formula	symmetry	case	theory	result	measured
KO4Cl	#216	-	GGA-PBE	density 2.071 g/cm³; mean distance to the nearest neighbour 1.755 Å; lattice constant a 7.631 Å; mean distance from the K site to its 12 nearest neighbours 3.201 Å	density = 2.177 g/cm³ (cubic, 613 K, X-ray density, X-ray powder diffraction), a = 7.47 Å (cubic, high-temperature phase above 299.5 C)
ZnSb (zinc monoantimonide)	#191	-	r²SCAN	density 6.616 g/cm³; mean distance to the nearest neighbour 2.779 Å; lattice constant a 3.124 Å; lattice constant c 5.559 Å; mean distance from the Zn site to its 8 nearest neighbours 3.037 Å	ZnSb (Pbca): density = 6.33 g/cm³ (300 K)
Au2Pt	#194	-	GGA-PBEsol	density 19.67 g/cm³; mean distance to the nearest neighbour 2.675 Å; lattice constant a 4.578 Å; lattice constant c 5.481 Å; mean distance from the Pt site to its 11 nearest neighbours 2.843 Å	-
Pb2SnTiS6	#38	-	GGA-PBEsol	density 4.762 g/cm³; mean distance to the nearest neighbour 2.411 Å; lattice constant a 8.134 Å; lattice constant b 7.279 Å; lattice constant c 9.110 Å; mean distance from the Sn site to its 6 nearest neighbours 2.809 Å	-
vacancy-ordered double perovskite cesium hexaiodostannate(IV)	-	-	GGA-PBE	density 4.353 g/cm³; mean distance to the nearest neighbour 3.211 Å; lattice constant a 12.05 Å; mean distance from the I site to its first shell of neighbours 2.911 Å	a = 11.653 Å (powder, diffraction)
InS (indium(II) sulfide)	#186	-	r²SCAN	density 4.415 g/cm³; mean distance to the nearest neighbour 2.639 Å; lattice constant a 3.940 Å; lattice constant c 8.219 Å; shortest distance from In to another atom 2.639 Å	InS (Pnnm): density = 5.18 g/cm³
fluorite-type stannic oxide	-	-	GGA-PBEsol	density 7.581 g/cm³; mean distance to the nearest neighbour 2.205 Å; lattice constant a 5.092 Å; mean distance from the Sn site to its 8 nearest neighbours 2.205 Å	SnO2 (tetragonal, hexagonal or orthorhombic): density = 6.95 g/cm³
SiSSe	#1	-	GGA-PBEsol	density 3.256 g/cm³; mean distance to the nearest neighbour 2.196 Å; lattice constant a 5.918 Å; lattice constant b 6.012 Å; lattice constant c 8.015 Å; mean distance from the Si site to its 4 nearest neighbours 2.220 Å	SiSSe (phase not stated): density = 2.67 g/cm³ (orthorhombic, shock-synthesised, X-ray density)
Ta4TeSe7	P3m1	-	PBE+D3(BJ)	density 8.988 g/cm³; mean distance to the nearest neighbour 2.611 Å; lattice constant a 3.449 Å; lattice constant c 25.19 Å; mean distance from the Te site to its 3 nearest neighbours 2.781 Å	-
Al2B4N5As	P3m1	-	PBE+D3(BJ)	density 3.501 g/cm³; mean distance to the nearest neighbour 1.721 Å; lattice constant a 2.679 Å; lattice constant c 18.47 Å; mean distance from the As site to its 3 nearest neighbours 2.071 Å	-
AuO2	I41/amd	-	PBE+D3(BJ)	density 9.058 g/cm³; mean distance to the nearest neighbour 2.025 Å; lattice constant a 4.197 Å; lattice constant c 9.531 Å; shortest distance from Au to another atom 2.025 Å	-
Sn3P4	P63/m	-	GGA-PBEsol	density 3.955 g/cm³; mean distance to the nearest neighbour 2.516 Å; lattice constant a 10.70 Å; lattice constant c 4.067 Å; mean distance from the P site to its 3 nearest neighbours 2.534 Å	-
CoF3 (cobalt(III) fluoride)	#221	-	GGA-PBE	density 3.428 g/cm³; mean distance to the nearest neighbour 1.915 Å; lattice constant a 3.829 Å; shortest distance from Co to another atom 1.915 Å	CoF3 (R-3c): density = 3.89 g/cm³ (293 K)
Bi2AsPO8	#5	-	GGA-PBE	density 6.055 g/cm³; mean distance to the nearest neighbour 1.739 Å; lattice constant a 8.366 Å; lattice constant b 5.167 Å; lattice constant c 8.308 Å; β of the conventional cell 95.42 °	-
BaPbZr2O6	#25	-	GGA-PBEsol	density 7.081 g/cm³; mean distance to the nearest neighbour 2.184 Å; lattice constant a 4.171 Å; lattice constant b 8.333 Å; lattice constant c 4.203 Å; mean distance from the Zr site to its 6 nearest neighbours 2.098 Å	-
SnCd6SeTe6	#8	-	GGA-PBE	density 6.655 g/cm³; mean distance to the nearest neighbour 2.940 Å; lattice constant a 7.655 Å; lattice constant b 4.314 Å; lattice constant c 24.86 Å; β of the conventional cell 95.40 °	-
W2CrO9	#123	-	r²SCAN	density 5.855 g/cm³; mean distance to the nearest neighbour 1.872 Å; lattice constant a 3.773 Å; lattice constant c 11.23 Å; mean distance from the Cr site to its 6 nearest neighbours 1.866 Å	-
CuGaS2	P4/mmm	-	GGA-PBEsol	density 5.314 g/cm³; mean distance to the nearest neighbour 2.463 Å; lattice constant a 3.538 Å; lattice constant c 4.926 Å; mean distance from the S site to its 6 nearest neighbours 2.489 Å	CuGaS2 (chalcopyrite, I-42d): density = 4.35 g/cm³
CuRhP	#189	-	GGA-PBE	density 8.444 g/cm³; mean distance to the nearest neighbour 2.340 Å; lattice constant a 6.173 Å; lattice constant c 3.529 Å; mean distance from the Rh site to its 11 nearest neighbours 2.672 Å	-
o-hafnium dioxide	#29	-	GGA-PBE	density 10.22 g/cm³; mean distance to the nearest neighbour 2.082 Å; lattice constant a 5.287 Å; lattice constant b 5.073 Å; lattice constant c 5.101 Å; shortest distance from Hf to another atom 2.054 Å	HfO2 (phase not stated): density = 10 g/cm³
GeSb2Te4 (GST-124)	#160	-	rev-vdW-DF2	density 6.290 g/cm³; mean distance to the nearest neighbour 2.993 Å; lattice constant a 4.282 Å; lattice constant c 41.23 Å; shortest distance from Ge to another atom 2.853 Å	GeSb2Te4 (stable, layered, R-3m): density = 6.467 g/cm³ (calculated from lattice parameters)
InAg3O2	#51	-	r²SCAN	density 7.168 g/cm³; mean distance to the nearest neighbour 2.123 Å; lattice constant a 8.248 Å; lattice constant b 6.358 Å; lattice constant c 4.156 Å; mean distance from the Ag site to its 2 nearest neighbours 2.095 Å	-
hexagonal lanthanum(III) oxide	-	-	GGA-PBE	density 6.517 g/cm³; mean distance to the nearest neighbour 2.443 Å; lattice constant a 3.938 Å; lattice constant c 6.182 Å; mean distance from the La site to its 7 nearest neighbours 2.541 Å	density = 6.58 g/cm³, a = 3.94 Å (hP5)
Zn4PtSeTe4	#99	-	GGA-PBE	density 7.164 g/cm³; mean distance to the nearest neighbour 2.688 Å; lattice constant a 3.902 Å; lattice constant c 15.93 Å; mean distance from the Pt site to its 5 nearest neighbours 2.693 Å	-
CrAl3O6	#146	-	GGA-PBEsol	density 4.297 g/cm³; mean distance to the nearest neighbour 1.874 Å; lattice constant a 4.830 Å; lattice constant c 13.14 Å; mean distance from the Cr site to its 6 nearest neighbours 1.978 Å	-
Sm2TiAlO6	#148	-	GGA-PBE	density 6.877 g/cm³; mean distance to the nearest neighbour 2.030 Å; lattice constant a 5.458 Å; lattice constant c 13.24 Å; mean distance from the Sm site to its 12 nearest neighbours 2.727 Å	-
In2TeO	Ima2	at 1 GPa	GGA-PBEsol	density 5.858 g/cm³; mean distance to the nearest neighbour 2.400 Å; mean distance from the O site to its 2 nearest neighbours 2.105 Å	-
Sr2HfTiO6	#225	uniaxially strained by -1.2% along [001]	GGA-PBE	density 6.274 g/cm³; mean distance to the nearest neighbour 2.149 Å; shortest distance from Ti to its first shell of neighbours 1.942 Å; longest distance from Ti to its first shell of neighbours 1.979 Å; mean transverse strain 0.264 %	-
Hg2MgS2Se	I-4m2	-	GGA-PBEsol	density 6.167 g/cm³; mean distance to the nearest neighbour 2.521 Å; lattice constant a 4.195 Å; lattice constant c 17.40 Å; mean distance from the Mg site to its 4 nearest neighbours 2.457 Å	-
ErP2	#191	-	GGA-PBEsol	density 7.152 g/cm³; mean distance to the nearest neighbour 2.571 Å; lattice constant a 4.089 Å; lattice constant c 3.675 Å; mean distance from the Er site to its 12 nearest neighbours 2.992 Å	-
Ba2BiTaSe6	#225	-	GGA-PBEsol	density 6.350 g/cm³; mean distance to the nearest neighbour 2.796 Å; lattice constant a 10.60 Å; mean distance from the Se site to its first shell of neighbours 2.527 Å	-
TiNbNi4Al2	#123	-	GGA-PBE	density 6.781 g/cm³; mean distance to the nearest neighbour 2.570 Å; lattice constant a 4.194 Å; lattice constant c 5.980 Å; mean distance from the Ni site to its 8 nearest neighbours 2.575 Å	-